In experiments on SiO2 (P42/mnm), the optical gap is 8.75 eV (single crystal, 290 K, optical absorption threshold). When low quartz (SiO2) is calculated with HSE06, the computed direct band gap is 7.727 eV.
When Mo2SeTe3 [P3m1] is calculated with PBE0 (remark: doubtful: the step to a band edge, which was taken from another method's bands, may not hold here), the computed direct band gap is 1.927 eV.